crystal & space group & system & method & remark & result & experimental value \\
\hline
Eu3FeO & Pm-3m, #221 & - & PW91 & - & net moment 4.4 μB per atom & - \\
Sn9Si7 & Cmm2, #35 & biaxially strained by -1.6% in the (001) plane & MACE-MPA-0 (machine-learned potential) & - & energy relative to the unstrained cell 3.129 meV/atom; mean in-plane stress, positive in tension -1.119 GPa & - \\
SnGe4C & P3m1 & - & rSCAN & doubtful: it includes the strain energy of another functional's geometry & energy of formation 0.5 eV per atom & - \\
HfZr3O8 & Pmm2, #25 & - & PBE & - & lattice constant a 3.615 Å; lattice constant b 7.227 Å; lattice constant c 5.267 Å; density 7.001 g/cm³; mean distance to the nearest neighbour 2.074 Å & - \\
rutile (titanium dioxide) & - & biaxially strained by -1% in the (001) plane & Buckingham (force field) & - & energy relative to the unstrained cell 2.935 meV/atom; mean in-plane stress, positive in tension -4.711 GPa & - \\
Sr3Ca3V5O15 & P1, #1 & - & PBE+U & - & calculated gap between filled and empty bands at the mesh's k-points, which can be wider than the band gap (0 if under 0.1 eV) 0.73 eV & - \\
platinum digermanide (PtGe2) & Cmce, #64 & constrained to the NiGe2 lattice & PBEsol & - & density of states within about 0.4 eV of the Fermi level 0.279 states/eV per atom & - \\
WSe2 & - & sheet & MS2 & - & electron affinity 3.6 eV & - \\
BiMnO3 & R3m & -2% biaxial strain in the (11-20) plane & PBE & - & volume 13 Å³ per atom & - \\
Cd3Mg4O7 & Imm2 & +1% uniaxial strain along [010], other dimensions held & mBJ & - & mean electron mass 0.40 electron masses & - \\
diamond (carbon) & - & external pressure of 1.5 GPa & HSE06 & - & calculated smallest direct gap 7.101 eV & C (diamond, Fd-3m) at ambient pressure: smallest direct gap 7.3 eV (298 K) \\
LuMnNi4In2 & R-3m, #166 & biaxially strained by +0.8% in the (0001) plane & PET-OMat-S (machine-learned potential) & - & energy relative to the unstrained cell 1.271 meV/atom; mean in-plane stress, positive in tension 1.669 GPa & - \\
SnSiO4 & P-6m2, #187 & - & PBEsol & without LO-TO splitting & top optical phonon 1179 cm⁻¹ & - \\
γ-HMnO2 & P21/c & +0.75% shear strain between [100] and [010] & mBJ & - & largest spin moment on one atom 3.592 μB & - \\
titanium orthosilicate (TiSiO4) & P2/c, #13 & external pressure of 4 GPa & PBEsol & doubtful & mean electron mass 2.04 electron masses & - \\
Co4Hf4Si7 & I4/mmm, #139 & - & PBE & - & lattice constant a 12.86 Å; lattice constant c 5.044 Å & a = 12.73, c = 5.02 Å (Co4Zr4Ge7 type) \\
TaW3 & R-3m, #166 & - & PET-OMAD-S (machine-learned potential) & - & energy of formation 0.5 eV per atom & - \\
Al4AsSb3 & Cm & at 0.5 GPa & WC & - & calculated smallest direct gap 0.845 eV & - \\
L12 Ni3Fe & Pm-3m & - & r²SCAN & - & bulk modulus 210 GPa & - \\
wurtzite cadmium telluride & P6_3mc, #186 & - & HSE06 & - & calculated smallest direct gap 1.169 eV & CdTe (P63mc): band gap 1.47 eV (film, UV-Vis absorption) \\
wurtzite BP & P63mc & -0.5% biaxial strain in the (0001) plane & LDA & - & volume 11 Å³ per atom & unstrained BP (F-43m): volume 11.68 Å³/atom (diffraction) \\
ZB gallium arsenide & - & - & PET-OMAD-S+D3(BJ) (machine-learned potential) & without LO-TO splitting & top optical phonon 267 cm⁻¹ & highest zone-centre phonon 268.2 cm⁻¹ (far-infrared ellipsometry) \\
B2 AlRu & Pm-3m, #221 & - & PBEsol & - & density 8.031 g/cm³; mean distance to the nearest neighbour 2.581 Å; lattice constant a 2.980 Å; mean distance from the Al site to its 8 nearest neighbours 2.581 Å & density 7.95 g/cm³ (B2), a = 2.992 Å (quoted from Fleischer et al.) \\
manganese titanate (MnTiO3) & R3c, #161 & biaxially strained by +3% in the (0001) plane & MACE-MPA-0 (machine-learned potential) & - & volume 12 Å³ per atom & unstrained MnTiO3 (R-3): volume 10.89 Å³/atom (diffraction) \\